DFT results

Pd4Pt3 intermetallic (Imm2) was studied in DFT-PBEsol, where its density of states within about 0.2 eV of the Fermi energy equals 1.937 states/eV per atom.
TiRuPtAl (I-4m2) was studied in rev-vdW-DF2, where its density of states within about 0.2 eV of the Fermi energy equals 0.286 states/eV per atom and its average Fermi velocity equals 5.897 10⁵ m/s.
Within hybrid DFT (HSE06), Cu2AuSn intermetallic (R3m) (under 2.5 GPa pressure) is found to have a density of states within about 0.2 eV of the Fermi energy of 0.185 states/eV per atom.
bismuth oxide (BiO2) (I41/amd) was studied in DFT (r2SCAN), where its density of states within about 0.2 eV of the Fermi energy equals 0.240 states/eV per atom, its shear modulus (VRH average) equals 18.24 GPa, its isotropic Young's modulus in the Voigt–Reuss–Hill (VRH) scheme equals 51.95 GPa, its structural energy difference relative to the C2/c form equals 116.2 meV per atom and its VRH Poisson's ratio equals 0.424.
Within DFT-PBEsol, titanium niobium germanide (Ti2Nb2Ge3) (R-3m) is found to have a density of states within about 0.2 eV of the Fermi energy of 0.435 states/eV per atom.
Within BEEF-vdW, NbRuCoAl intermetallic (Pmmm) is found to have a density of states within about 0.2 eV of the Fermi energy of 0.588 states/eV per atom, an average Fermi velocity of 3.283 10⁵ m/s, a near-E_F spin polarization of 58.46 %, a maximum atom-resolved spin moment of 0.855 Bohr magnetons, a MAE per atom (> 0 for easy axis) of 0.029 meV per atom and a volumetric magnetocrystalline anisotropy K_mc (positive for easy axis, negative for easy plane) of 0.342 MJ/m³.
Within hybrid DFT (HSE06), TiMo2Si3Ge3 (C2) (ε_[010] = +1.2%, uniaxial) is found to have a density of states within about 0.2 eV of the Fermi energy of 0.169 states/eV per atom.
LaGaAsBi (C2221) (at 0.5 GPa) was studied in DFT-PBEsol, where its density of states within about 0.2 eV of the Fermi energy equals 0.091 states/eV per atom.
Within rMS-RPBEl, barium manganese nickel phosphide (BaMnNiP2) (I-4m2) (applied [001]–[100] shear of +1.5%) is found to have a density of states within about 0.2 eV of the Fermi energy of 0.398 states/eV per atom.
Within DFT (r2SCAN), Ta2Mo4C3 (C2/m) (-2.4% biaxial strain in the (001) plane, other dimensions held) is found to have a density of states within about 0.2 eV of the Fermi energy of 0.389 states/eV per atom, an E(ε) − E(0) of 31.96 meV per atom and an average in-plane stress (σ_xx + σ_yy)/2 (tensile > 0) of -17.52 GPa.
hafnium aluminum carbide (Hf5Al2C3) (R-3m) was studied in LAK, where its density of states within about 0.2 eV of the Fermi energy equals 0.217 states/eV per atom.
Within r2SCAN+rVV10, CoZnAl2 intermetallic (Cmcm) is found to have a density of states within about 0.2 eV of the Fermi energy of 0.312 states/eV per atom, a near-E_F spin polarization of 7.88 % and a maximum atom-resolved spin moment of 0.546 Bohr magnetons.
barium silver chloride (BaAgCl6) (C2/m) was studied in DFT-PBEsol, where its density of states within about 0.2 eV of the Fermi energy equals 0.339 states/eV per atom.
Pt2Co3Rh intermetallic (Pmm2) was studied in DFT (r2SCAN) (remark: doubtful: two programs disagree under PBEsol), where its density of states within about 0.2 eV of the Fermi energy equals 0.791 states/eV per atom and its near-E_F spin polarization equals -58.17 %.
cesium iridium fluoride (Cs2IrF6) (Fm-3m) was studied in DFT-PBEsol, where its density of states within about 0.2 eV of the Fermi energy equals 0.908 states/eV per atom, its near-E_F spin polarization equals -99.53 % and its maximum atom-resolved spin moment equals 0.489 Bohr magnetons.
Within HISS, Ba5Mg intermetallic (P4/mmm) is found to have a density of states within about 0.2 eV of the Fermi energy of 1.121 states/eV per atom, a shear modulus (VRH average) of 6.66 GPa, an isotropic Young's modulus in the Voigt–Reuss–Hill (VRH) scheme of 16.32 GPa, a structural energy difference relative to the C2/m form of -24.35 meV per atom, a VRH Poisson's ratio of 0.226 and a longitudinal wave velocity of the polycrystalline aggregate of 2.401 km s⁻¹.
Within DFT-PBEsol, L10 CoPt (P4/mmm) (-1.5% biaxial strain in the (001) plane) is found to have a density of states within about 0.2 eV of the Fermi energy of 1.021 states/eV per atom, an average Fermi velocity of 4.048 10⁵ m/s, a near-E_F spin polarization of -60.97 %, a maximum atom-resolved spin moment of 1.830 Bohr magnetons and an average in-plane stress (σ_xx + σ_yy)/2 (tensile > 0) of -6.914 GPa. Experimentally, CoPt (P4/mmm) has an ordered moment of 1.7 μB (for Co, on a powder).
Sc4C2SbAs (P-6m2) was studied in DFT (LDA), where its density of states within about 0.2 eV of the Fermi energy equals 0.316 states/eV per atom.
Within DFT (r2SCAN), Sr3PtIn3Sn2 intermetallic (P-62m) (ε = +1% along [0001], all other strain components zero) is found to have a density of states within about 0.2 eV of the Fermi energy of 0.374 states/eV per atom.
HfFe2 intermetallic (Fd-3m) (noncoplanar tetrahedral spin state) was studied in DFT (r2SCAN), where its density of states within about 0.2 eV of the Fermi energy equals 0.804 states/eV per atom and its maximum atom-resolved spin moment equals 2.179 Bohr magnetons.
Zr3Pd2NiAl3 (P-62m) (+1% uniaxial strain along [11-20], other dimensions held) was studied in DFT-PBEsol, where its density of states within about 0.2 eV of the Fermi energy equals 0.475 states/eV per atom, its E(ε) − E(0) equals 1.150 meV per atom and its uniaxial stress (tension positive) equals 2.266 GPa.
Within DFT (r2SCAN), Cu2Si3 (P-3m1) is found to have a density of states within about 0.2 eV of the Fermi energy of 0.343 states/eV per atom.
Within vdW-DF-cx, Cu2Ag intermetallic (I4/mmm) is found to have a density of states within about 0.2 eV of the Fermi energy of 0.275 states/eV per atom and an average Fermi velocity of 10.62 10⁵ m/s.
Within HISS+SOC, V2CSb (P63/mmc) ((0001) plane strained biaxially by +3%) is found to have a density of states within about 0.2 eV of the Fermi energy of 0.467 states/eV per atom.
Within DFT (r2SCAN), vanadium platinum silicide (VPt4Si5) (P3m1) ((0001) plane strained biaxially by +0.8%) is found to have a density of states within about 0.2 eV of the Fermi energy of 0.330 states/eV per atom, an E(ε) − E(0) of 1.940 meV per atom and an average in-plane stress (σ_xx + σ_yy)/2 (tensile > 0) of 2.462 GPa.
Within hybrid DFT (HSE06), tungsten molybdenum nitride (WMo5N3) (P3m1) ((0001) plane strained biaxially by +3%) is found to have a density of states within about 0.2 eV of the Fermi energy of 0.460 states/eV per atom, an E(ε) − E(0) of 39.33 meV per atom and an average in-plane stress (σ_xx + σ_yy)/2 (tensile > 0) of 15.53 GPa.
Within DFT (LDA), vanadium bromide (VBr3) (C2/m) is found to have a density of states within about 0.2 eV of the Fermi energy of 0.986 states/eV per atom, a near-E_F spin polarization of 100 % and a maximum atom-resolved spin moment of 2.161 Bohr magnetons.
Heusler TiCo2Al (Fm-3m) was studied in r2SCAN+SOC, where its density of states within about 0.2 eV of the Fermi energy equals 0.296 states/eV per atom, its maximum atom-resolved spin moment equals 0.808 Bohr magnetons and its maximum magnitude of the site-projected orbital moment equals 0.016 Bohr magnetons. Experimentally, it has an ordered moment of 0.35 μB (for Co).
Gd4BiSbN4 (P4/mmm) (with the lattice vectors of Gd4BiSbO4) was studied in DFT (r2SCAN), where its density of states within about 0.2 eV of the Fermi energy equals 0.453 states/eV per atom, its near-E_F spin polarization equals 65.73 %, its elastic constant C11 equals 80.29 GPa, its elastic constant C12 equals 37.23 GPa, its elastic constant C13 equals 54.89 GPa and its elastic constant C33 equals 49.09 GPa.
Within rSCAN, hafnium vanadium antimonide (HfVSb) (I4/mmm) is found to have a density of states within about 0.2 eV of the Fermi energy of 0.514 states/eV per atom.
Within DFT (r2SCAN), CoCu6 (R-3m) is found to have a density of states within about 0.2 eV of the Fermi energy of 0.382 states/eV per atom, a near-E_F spin polarization of -26.83 % and a maximum atom-resolved spin moment of 1.874 Bohr magnetons.
Within AM05, CoNi2Cu2 intermetallic (P-3m1) is found to have a density of states within about 0.2 eV of the Fermi energy of 0.979 states/eV per atom, a near-E_F spin polarization of -63.60 % and a maximum atom-resolved spin moment of 1.643 Bohr magnetons.